Computed values

At the MACE-MPA-0 (machine-learned potential) level, InO3Sc (R-3) shows a formation energy of -2.61 eV/atom.
At the r²SCAN level, Ba3V2O8 (R-3m) (+1% biaxial strain in the (0001) plane) shows a volume of 16.1 Å³/atom. In the lab, unstrained Ba3V2O8 (R-3m) shows a volume of 15.79 Å³/atom (diffraction).
At the GGA-PBEsol level, Co2CrMn5Mo4 (C2/m) shows an elastic Debye temperature of 564.2 K.
At the GGA-PBEsol level, Ca4Co3Ir3Pb2 (R-3m) ((0001) plane strained biaxially by +1%) shows a magnetic moment of 0.27 μB/atom.
According to r2SCAN+D3(BJ), In2B3N4As (Imm2) (+3% biaxial strain in the (001) plane) has a volume of 11.9 Å³/atom.
According to MS-PBEl, PtCo2PdNi4 (Pmmm) (+1% uniaxial strain along [100], other dimensions held) (remark: doubtful: the cells may be in different spin or electronic states, so their differences needn't come from the stated change) has a magnetic moment of 0.96 μB/atom.
According to optB86b-vdW, Ir2LiSc4 (R-3m) (remark: doubtful: it includes the strain energy of another functional's geometry) has a formation energy of -0.69 eV/atom.
At the Stillinger-Weber (force field) level, CdHg3S2Te2 (R3m) shows a bulk modulus of 51 GPa.
At the DFT-LDA level, Hf2Ag5 (I4/mmm) shows a volume of 17.5 Å³/atom.
According to SevenNet-l3i5 (machine-learned potential), Si3Ti2Zr (I4/mmm) has an elastic constant C44 of 36.83 GPa, a Poisson's ratio (Hill average) of 0.330, a longitudinal speed of sound in a polycrystal of 6.410 km/s, a transverse speed of sound in a polycrystal of 3.232 km/s and an elastic Debye temperature of 415.6 K.
According to LMBJ, magnesium sesquicarbide (Pnnm) has a calculated band gap of 2.42 eV.
According to r²SCAN, Ba3FeO9Sn2 (P-3m1) (at a pressure of 10 GPa) has a volume of 12.8 Å³/atom.